{"compound": "Cd4ZnTe5", "space_group": "R3m", "method": "r²SCAN+rVV10", "lattice thermal conductivity in its best direction at 300 K by the Boltzmann equation in r2SCAN [W/(m K)]": 3.72}
{"compound": "TiAl9", "space_group": "Cmmm", "system": "spin-orbit: if heavy", "method": "linear response in r²SCAN", "electron-phonon coupling λ": 0.34}
{"compound": "Li2Ta2OSF8", "space_group": "P4/n, #85", "method": "r²SCANh", "electronic permittivity": 2.55, "lowest optical vibration at Γ [cm⁻¹]": 31, "highest vibration at Γ, with the longitudinal shift [cm⁻¹]": 997}
{"compound": "BaLa4Si3O13", "space_group": "P-6", "method": "r²SCAN", "density [g/cm³]": 5.38, "energy above competing phases [meV/atom]": 6, "cohesive energy [eV/atom]": 6.81}
{"compound": "Ag3Au3Ge10P12", "space_group": "R3m, #160", "method": "r²SCAN+rVV10", "magnetic moment [μB per atom]": 0.00}
{"compound": "ZnSi22P6H6", "space_group": "R-3", "method": "r²SCAN", "magnetic moment [μB per atom]": 0.00}
{"compound": "sodium disilicate (Na2Si2O5)", "space_group": "P21, #4", "experimental value": "Na2Si2O5 (P21/c): volume = 12.80 Å³/atom (diffraction)", "method": "r²SCAN", "volume [Å³ per atom]": 13.6}
{"compound": "titanium nitride bromide (TiNBr)", "space_group": "P4/nmm, #129", "method": "r²SCAN+rVV10", "density [g/cm³]": 3.77, "energy above competing phases [meV/atom]": 57, "cohesive energy [eV/atom]": 5.31}
{"compound": "molybdic oxide (MoO3)", "space_group": "Pmc21, #26", "experimental value": "MoO3 (orthorhombic alpha-MoO3, Pnma): smallest direct gap = 3.2 eV (nanostructure, diffuse reflectance spectroscopy)", "method": "HSE", "theoretical least direct gap [eV]": 3.30}
{"compound": "zinc telluride (ZnTe)", "system": "temperature: 300, grain: 50", "experimental value": "thermal conductivity = 0.18 W/(cm K) (300 K, lattice part)", "method": "r²SCAN+rVV10", "lattice thermal conductivity in its best direction at 300 K by the Boltzmann equation in r2SCAN [W/(m K)]": 20.49, "mean lattice thermal conductivity with one isotope of each element at 300 K by the Boltzmann equation in r2SCAN [W/(m K)]": 21.42, "share of the heat-carrying phonons' scattering that is by four-phonon collisions at 300 K by the Boltzmann equation in r2SCAN [%]": 26.7, "free path beyond which half of the heat is carried at 300 K by the Boltzmann equation in r2SCAN [nm]": 443.1, "lattice thermal conductivity along a at 300 K by the Boltzmann equation in r2SCAN [W/(m K)]": 20.49, "lattice thermal conductivity along b at 300 K by the Boltzmann equation in r2SCAN [W/(m K)]": 20.49}
{"compound": "MgBiSb2", "space_group": "P21/m", "method": "r²SCAN+rVV10", "volume [Å³ per atom]": 28.2}
{"compound": "Ga2PSe", "space_group": "P42/m, #84", "method": "r²SCAN+rVV10", "volume [Å³ per atom]": 23.9}
{"compound": "tetragonal bismuthyl chloride", "system": "scheme: MBD-FI, parts: layers", "method": "HSE06+MBD-FI (on r²SCAN+rVV10's structures)", "exfoliation energy in HSE06+MBD-FI [meV/Å²]": 12.9}
{"compound": "LiMn3Ge2Te6", "space_group": "C2/m, #12", "system": "double counting: fixed, bands: r2scan, kelvin: 600", "method": "r²SCAN+DMFT at 600 K with a fixed double counting, paramagnetic, with an assumed rate for phonons", "Seebeck coefficient at 600 K by DMFT [μV/K]": 41}
{"compound": "Li4Tl3Pb", "space_group": "I4/mmm, #139", "method": "r²SCAN", "volume [Å³ per atom]": 21.1}
{"compound": "KNb3O5F6", "space_group": "P6322", "method": "r²SCANh", "volume [Å³ per atom]": 17.2}